Computed values

Ta2V3Al15 (I4/mmm)
functional: PBE
bulk modulus B: 125 GPa

Na3Mg2SbO6 (C2/m)
functional: r2SCAN
formation energy from the elements: -2.25 eV per atom

vanadium(IV) oxide (Pca21)
functional: HSE06
net magnetization: 0.33 μB per atom

cadmium diarsenide (I4122)
functional: r2SCAN+rVV10
net magnetization: 0.00 μB per atom

BLi3O5Si (P1)
functional: r2SCAN
volume per atom: 8.7 Å3/atom

HgRh2U3Zn3 (P-62m)
functional: PBEsol with Hubbard-I f levels
computed energy gap within Hubbard-I (either gapless or with a 4f level as a gap edge): 0.0 eV

lead hafnium oxide (R-3)
functional: PBE
computed energy gap: 3.04 eV
observed: PbHfO3 (perovskite, Pbam): band gap 3.4 eV (optical measurement)

CNV2 (P4/mmm), no spin
functional: r2SCAN
volume per atom: 8.7 Å3/atom

tetragonal cobalt monoselenide (P4/nmm)
functional: r2SCAN
computed energy gap: 0.00 eV

NbO10P2Re (P-1)
functional: r2SCAN
formation energy from the elements: -2.31 eV per atom

BFe3Li2Ni9P6 (P-6)
functional: r2SCAN
net magnetization: 0.37 μB per atom

dipotassium hexabromoplatinate (P21/c)
functional: r2SCAN+D3
net magnetization: 0.00 μB per atom

CrO8V7 (C2/m)
functional: r2SCAN+U
volume per atom: 10.1 Å3/atom

SrBe2N2 (P4/mbm)
functional: r2SCAN
volume per atom: 12.0 Å3/atom
observed: SrBe2N2 (I4/mcm): volume 11.93 Å³/atom (diffraction)

diarsenic tritelluride (Cm)
functional: r2SCAN+rVV10
volume per atom: 30.4 Å3/atom
observed: As2Te3 (C2/m): volume 28.45 Å³/atom (diffraction)

BrF2Mo (Immm)
functional: r2SCAN+rVV10
volume per atom: 18.3 Å3/atom

Cl3HgRb (Pm-3m)
functional: r2SCAN+rVV10
mass density: 4.51 g/cm³
cohesive energy E_c: 2.53 eV per atom
DOS at E_F: 0.038 per eV per atom

F4LiMo (Pbcn)
functional: r2SCAN+U
volume per atom: 11.5 Å3/atom

CoHf2Ni (Fm-3m)
functional: r2SCAN
net magnetization: 0.10 μB per atom

F8ReW (Cmmm)
functional: r2SCAN+U
formation energy from the elements: -2.38 eV per atom

KLuI4 (P2/c)
functional: HSEsol
computed smallest direct band-gap energy E_g,dir: 4.43 eV
mass density: 4.46 g/cm³

CoNi3Al3Si (R3)
functional: r2SCAN
volume per atom: 11.6 Å3/atom

ScAl4CON3 (R3m)
functional: r2SCAN
formation energy from the elements: -1.56 eV per atom

ordered inverse spinel Mg2O4V (P4122)
functional: r2SCAN+U
remark: the magnetic order is undecided
highest magnetic moment on any atom: 0.80 μB
J_s: 0.16 T
FM stabilisation energy against the most favourable competing order: 0.0 meV per magnetic atom

In3Ti2 (P4/m)
functional: r2SCAN
net magnetization: 0.00 μB per atom

Au3Cs5O2 (Pbam)
functional: r2SCAN+rVV10
formation energy from the elements: -0.83 eV per atom

BaO6SrZr2 (Cmcm)
functional: HSE06
computed energy gap: 4.94 eV

Mn9PbPd10 (P4/mmm)
functional: r2SCAN
volume per atom: 15.2 Å3/atom

B8CaY (Cmmm)
functional: PBE
volume per atom: 10.3 Å3/atom

Al4Cu3O12Y (P-1)
functional: r2SCAN
formation energy from the elements: -2.32 eV per atom

rock-salt thallium monochloride
functional: r2SCAN+rVV10
mass density: 6.18 g/cm³
energy above the convex hull of competing phases: 38 meV atom⁻¹
cohesive energy E_c: 3.01 eV per atom
observed: density 6.37 g/cm³ (NaCl structure); TlCl (Pm-3m): cohesive energy 2.6 eV per atom

Cl9MnNa3Th (P321)
functional: r2SCAN+U+rVV10
formation energy from the elements: -2.11 eV per atom